DFT results

Within derived from the RPA on formation and cohesion (on PBEsol's orbitals), LaO₃Y (Cm, monoclinic) is found to have a RPA formation energy per O atom of -6.14 eV. In the lab, IrLiSn4 (I4/mcm) shows a volume of 20.21 Å³/atom (diffraction). IrLiSn₄ (I4/mcm, tetragonal) was studied in r2SCAN, where its volume equals 21 Å^3/atom.